- Cs2RuO2Cl4 (I4/mmm): MACE-MPA-0 (machine-learned potential) (remark: without LO-TO splitting) highest zone-center phonon 909 cm⁻¹
- iridium tungsten oxide IrWO4 (I41md): SOGGA calculated band gap 0.00 eV
- MnCo5 (P-62m): GGA-PBEsol (remark: doubtful; without LO-TO splitting) highest zone-center phonon 323 cm⁻¹
- zirconium tungsten tin sulfide ZrWSn2S8 (C2/m): HSE06 hybrid DFT density of states within about 0.4 eV of the Fermi level 0.270 states/eV per atom
- ordered InP0.75Sb0.25 (I-42m): N12 elastic constant C13 47.27 GPa, elastic constant C33 88.39 GPa, elastic constant C44 41.45 GPa, Poisson's ratio (Hill average) 0.280, Vickers hardness (empirical estimate) 4.743 GPa, longitudinal speed of sound in a polycrystal 4.466 km/s
- RbHBrI (Pm): r2SCAN meta-GGA volume 42.3 Å³ per atom
- barium tin telluride BaSnTe2 (R-3m): DFT-LDA hole mass (harmonic mean over directions) 0.250 m_e
- Ag2ZnSiTe4 (I-42m): HSE06 hybrid DFT calculated band gap 0.97 eV
- zirconium sulfide ZrS (P4/nmm), (001)-plane biaxial strain: -1%: r2SCAN meta-GGA volume 17.8 Å³ per atom; vs lab value: unstrained ZrS (P4/nmm): volume 19.88 Å³/atom (diffraction)
- barium gold titanium telluride BaAu2TiTe4 (I222): HSE06 hybrid DFT calculated band gap 1.33 eV
- lithium strontium antimonide LiSrSb (P4/nmm): r2SCAN meta-GGA calculated band gap 1.06 eV
- Cu3Pt intermetallic (Pmm2): DFT-LDA (remark: doubtful: it includes the strain energy of another functional's geometry) formation energy -0.07 eV per atom; vs lab value: Cu3Pt (Pm-3m): formation enthalpy -43.19 kJ/mol, or -0.1119 eV/atom (powder, direct synthesis calorimetry)
- Ga4P2AsSb (I-42m): rMGGAC electron effective mass 0.20 electron masses
- wurtzite BeSe (P63mc): mBEEF calculated smallest direct gap 4.760 eV; vs lab value: BeSe (zincblende, F-43m): smallest direct gap 5.5 eV (direct gap at zone centre)
- In3GaSe2S2 (Cm), external pressure of 1.5 GPa: r2SCAN+D3(BJ) calculated smallest direct gap 1.732 eV
- CdZnSnSe4 (I-4), -1% biaxial strain in the (001) plane: r2SCAN meta-GGA energy relative to the unstrained cell 0.813 meV/atom, mean in-plane stress, positive in tension -0.481 GPa
- InGa3S4Te2 (Cm): HSE06 hybrid DFT calculated band gap 2.82 eV
- TiMo3S2Se6 (P3m1), (0001)-plane biaxial strain: -3%: rVV10 volume 20.0 Å³ per atom
- magnesium aluminum selenide MgAl2Se4 (I-42m): HSE06+D3(BJ) calculated smallest direct gap 3.234 eV
- AuCu2Zn intermetallic (I-4m2): HSE06 hybrid DFT (remark: doubtful: differences from other cells or methods may come from unequal k-meshes, smearings or other settings) lowest optical phonon at the zone centre (negative if imaginary) 92.41 cm⁻¹
- LaAg2Zn intermetallic (R-3m): rev-vdW-DF2 formation energy -0.25 eV per atom
- Cs2SrI3Cl (Immm): PET-MAD-S 1.6 (machine-learned potential) (remark: without LO-TO splitting) highest zone-center phonon 244 cm⁻¹
- indium gallium aluminum oxide InGa2AlO6 (R-3): DFT-LDA volume 10.3 Å³ per atom
- Ag7In intermetallic (Fm-3m): HSE06 hybrid DFT calculated band gap 0.00 eV
- Ti2BTe (R-3m): SCAN density of states within about 0.2 eV of the Fermi level 0.591 states/eV per atom, mean Fermi velocity 3.607 10⁵ m/s
- PdIn (Pnma): HSE06 hybrid DFT lowest optical phonon at the zone centre (negative if imaginary) 59.31 cm⁻¹
- In4S4TeSe (C2/m): HISS+SOC calculated band gap 0.65 eV
- MgCdGe2P4 (I-4): BEEF-vdW calculated smallest direct gap 1.215 eV
- Ru2Cu intermetallic (I4/mmm): WC volume 13.0 Å³ per atom
- K2NbSbO6 (Fm-3m): mBJ electron effective mass 0.34 electron masses
- V3Mo2Pd (P4/mmm): revTPSS (remark: doubtful: it includes the strain energy of another functional's geometry) formation energy -0.10 eV per atom
- RbAsS2 (Cc), (010)-plane biaxial strain: +1%: TPSS calculated smallest direct gap 2.192 eV